{"formula": "AgCuO₈Sr₄", "sg": "C2/m, no. 12", "case": "-3% (001) biaxial strain", "xc": "MACE-MPA-0 (machine-learned potential)", "volume per atom [Å³ per atom]": 13.8}
{"formula": "CuCo", "sg": "P-3m1", "xc": "DFT (PBE)", "volume per atom [Å³ per atom]": 11.5}
{"formula": "zinc metasilicate (ZnSiO₃)", "sg": "R32, no. 155", "xc": "DFT (PBEsol)", "volume per atom [Å³ per atom]": 8.9, "experiment": "ZnSiO3 (C2/c): volume 11.05 Å³/atom (diffraction)"}
{"formula": "ordered Ge₁.₅Si₁.₅N₄", "sg": "C2, no. 5", "case": "-0.8% (001) biaxial strain", "xc": "SevenNet-0 (machine-learned potential)", "volume per atom [Å³ per atom]": 10.5}
{"formula": "NbO₆SnSr₂", "sg": "P4/mmm, no. 123", "xc": "DFT (PBE)", "volume per atom [Å³ per atom]": 14.9}
{"formula": "ZrReS2Te2", "sg": "P-6m2", "xc": "PBE+D3(BJ)", "volume per atom [Å³ per atom]": 22.3}
{"formula": "FeNiPdPt", "sg": "Pmmm, no. 47", "case": "-1.2% (010) biaxial strain", "xc": "EAM (force field)", "volume per atom [Å³ per atom]": 12.8}
{"formula": "wurtzite AlN", "sg": "P63mc", "case": "+2.4% uniaxial strain along [11-20]", "xc": "PET-OMat-S+D3(BJ) (machine-learned potential)", "volume per atom [Å³ per atom]": 10.5, "experiment": "unstrained AlN (P63mc): volume 10.43 Å³/atom (diffraction)"}
{"formula": "In3Ga3P2As4", "sg": "Cm", "xc": "optB88-vdW", "volume per atom [Å³ per atom]": 26.0}
{"formula": "MgMnTe2", "sg": "P-4m2", "xc": "AM05+U", "volume per atom [Å³ per atom]": 33.3}
{"formula": "CaSe₈Ti₄", "sg": "R-3m, no. 166", "xc": "DFT (PBE)", "volume per atom [Å³ per atom]": 24.4}
{"formula": "B2 CaCd", "sg": "Pm-3m, no. 221", "xc": "DFT (PBE)", "volume per atom [Å³ per atom]": 28.4}
{"formula": "TaNbN2", "sg": "Pmm2", "xc": "DFT (PBEsol)", "volume per atom [Å³ per atom]": 10.7}
{"formula": "ordered MoSe₀.₅Te₁.₅", "sg": "P3m1, no. 156", "case": "-1.5% (0001) biaxial strain", "xc": "PBE+D3(BJ)", "volume per atom [Å³ per atom]": 22.4}
{"formula": "Cd₅SSe₃Te", "sg": "Imm2, no. 44", "xc": "DFT (PBE)", "volume per atom [Å³ per atom]": 30.2}
{"formula": "CuO₆Pb₂Te", "sg": "I4/m, no. 87", "xc": "r2SCAN+rVV10", "volume per atom [Å³ per atom]": 12.8}
{"formula": "CuF₄P", "sg": "R-3m, no. 166", "xc": "TPSS", "volume per atom [Å³ per atom]": 12.2}
{"formula": "ZrTiN2", "sg": "P2/m", "case": "+2.4% uniaxial strain along [001]", "xc": "DFT (r2SCAN)", "volume per atom [Å³ per atom]": 10.9}
{"formula": "C₃Hf₂Mo₂", "sg": "R3m, no. 160", "case": "+3% (11-20) biaxial strain", "xc": "PET-MAD-S 1.6 (machine-learned potential)", "volume per atom [Å³ per atom]": 13.0}
{"formula": "Ge2Sb2Se2Te3", "sg": "Cm", "case": "+1.5% uniaxial strain along [100]", "xc": "PET-OMat-S (machine-learned potential)", "volume per atom [Å³ per atom]": 31.1}
{"formula": "WO3", "sg": "P1", "case": "-1.5% biaxial strain in the (001) plane", "xc": "MACE-MPA-0 (machine-learned potential)", "remark": "doubtful", "volume per atom [Å³ per atom]": 16.4, "experiment": "unstrained WO3 (P21/c): volume 13.24 Å³/atom (diffraction)"}
{"formula": "ordered Sn₀.₁₂₅Ge₀.₂₅Si₀.₆₂₅", "sg": "R3m, no. 160", "xc": "DFT (LDA)", "volume per atom [Å³ per atom]": 21.6}
{"formula": "ordered Mg₀.₅Zn₀.₅O", "sg": "P3m1, no. 156", "case": "-3% [11-20] uniaxial strain", "xc": "rigid-ion Morse (force field)", "volume per atom [Å³ per atom]": 11.8}
{"formula": "Pb3ZrTi2O9", "sg": "P4/mmm", "xc": "rSCAN", "volume per atom [Å³ per atom]": 12.9}